Calculations on CdPbSe2 (P4/mmm) with PBE yield a DOS near E_F (about ±0.2 eV) of 0.168 states/eV per atom.
Calculations on CaZn2N2 (P-3m1) with PET-OMAD-S (machine-learned potential) yield an atomic volume of 12 Å^3/atom.
With PBEsol, we obtain for Rb2OsBr6 (Fm-3m) a theoretical density of 5.060 g/cm3, a mean distance to the closest neighbouring atom of 2.739 Å, a cell parameter a of 10.33 Å and a Rb-site bond length averaged over the 12 nearest neighbours of 3.655 Å. When Rb2OsBr6 (Fm-3m) is measured, a = 10.427 Å (single crystal, 250 K, single-crystal X-ray diffraction).
With PBE, we obtain for InGaAl4Sb6 (P3m1) (biaxial ε_∥ = -0.8%, (0001) plane) a lattice strain Δd/d_0 of the (0001) planes of 0.417 %.
With LDA, we obtain for a two-dimensional crystal of GaTe an electron affinity χ of 4.0 eV.
Calculations on HgZnSeTe (R3m) with PET-MAD-S 1.6+D3(BJ) (machine-learned potential) yield an atomic volume of 28 Å^3/atom.
Calculations on ordered Rb0.5Li0.5TaO3 (Pmm2) (+2% axial strain in the [100] direction) with optB88-vdW (remark: doubtful) yield an orientationally averaged effective hole mass (harmonic average) of 1.927 m₀.
With PBE+U, we obtain for LiMgMnF6 (C2/c) a maximum site-projected spin moment of 3.820 μ_B.
Calculations on NaCaAsO4 (Pnma) (+4.5% biaxial strain in the (001) plane) with PET-OMat-S (machine-learned potential) (remark: without LO-TO splitting) yield a maximum zone-center phonon frequency (no LO-TO splitting) of 819 cm-1.
With GW (G₀W₀@PBE), we obtain for Mg2CdZnO4 (Pm) (+1.6% biaxial strain in the (001) plane) a calculated smallest direct gap of 2.367 eV.
With PBE, we obtain for NbMn (R-3m) (under +3% shear between [1-100] and [0001]) a DOS near E_F (about ±0.2 eV) of 0.994 states/eV per atom, a ⟨v_F⟩ of 4.483 10⁵ m/s, a strain-induced change in total energy of 0.613 meV/atom and a σ_shear of 0.453 GPa.
With TPSS, we obtain for rock-salt HfN (remark: without LO-TO splitting) a maximum zone-center phonon frequency (no LO-TO splitting) of 508 cm-1.